{"formula": "TiFe3O6", "sg": "R3", "xc": "DFT (PBEsol)", "magnetization M [μB/atom]": 1.00}
{"formula": "rock-salt TiN", "sg": "Fm3̄m, no. 225", "case": "P = 12 GPa", "xc": "GFN1-xTB (tight binding)", "volume per atom [A^3/atom]": 8.8, "measured": "TiN (Fm-3m) at ambient pressure: volume = 9.51 Å³/atom (diffraction)"}
{"formula": "Ge₂ZnO₃", "sg": "P4mm, no. 99", "case": "fixed Sn₂ZnO₃ cell", "xc": "rev-vdW-DF2", "calculated band gap [eV]": 0.89}
{"formula": "GaAs", "sg": "P6₃/mmc, no. 194", "xc": "DFT (PBEsol)", "ΔE_f [eV per atom]": -0.03, "measured": "GaAs (zincblende, F-43m): formation enthalpy = -74.1 kJ/mol (298.15 K)"}
{"formula": "ordered W₀.₂₅Mo₀.₇₅Te₂", "sg": "Pmm2, no. 25", "xc": "rev-vdW-DF2", "remark": "doubtful", "electron effective mass m* [m_0]": 0.48}
{"formula": "MgSn₃O₄", "sg": "Cm, no. 8", "case": "+1.2% strain applied along the [001] axis", "xc": "PBE0@PBE", "calculated band gap [eV]": 2.54}
{"formula": "RuCoNi", "sg": "Cm", "case": "+1.2% biaxial strain in the (100) plane", "xc": "DFT (PBEsol)", "lattice parameter a [angstrom]": 10.84, "lattice parameter b [angstrom]": 2.576, "c lattice constant [angstrom]": 5.116, "calculated density [g/cm3]": 10.45, "nearest-neighbor distance averaged over all atoms [angstrom]": 2.497, "shortest bond length from Ni to its first coordination sphere [angstrom]": 2.509}
{"formula": "AlGa3N4", "sg": "Cm", "xc": "DFT-LDA", "ΔE_f [eV per atom]": -1.04}